Simulation summary

* Pt₄La₄Sr (Pnma, orthorhombic): DFT-r2SCAN average volume per atom 26.5 Å3/atom
* CaAsS₃ (C2/m, monoclinic): r2SCAN+rVV10 average volume per atom 25.2 Å3/atom
* BaLiP (P6₃/mmc, hexagonal): DFT-r2SCAN average volume per atom 25.7 Å3/atom
* CuMg₁₁Sr (C2/m, monoclinic): DFT-r2SCAN average volume per atom 23.4 Å3/atom
* Ti₅Te (C2/m, monoclinic), no spin: DFT-r2SCAN average volume per atom 17.7 Å3/atom
* Mo₅Cu₄O₁₇ (P-1, triclinic): r2SCAN+U average volume per atom 12.2 Å3/atom; vs experiment: volume 12.15 Å³/atom (diffraction)
* Co₂Zr₃Ge₃ (Cmcm, orthorhombic): DFT-r2SCAN average volume per atom 16.4 Å3/atom
* In₃AgAs₂Se₂ (P-4m2, tetragonal): DFT-r2SCAN average volume per atom 28.3 Å3/atom
* BiGeTe₃ (R-3, rhombohedral): r2SCAN+D4 average volume per atom 34.4 Å3/atom
* V₆Ti₃₀C₃₆O (Cm, monoclinic), no spin: DFT-r2SCAN average volume per atom 9.9 Å3/atom
* Ba6Sb3O2 (I4/mmm): DFT-r2SCAN average volume per atom 36.0 Å3/atom
* pseudobrookite-type aluminium titanate: r2SCAN+rVV10 average volume per atom 10.1 Å3/atom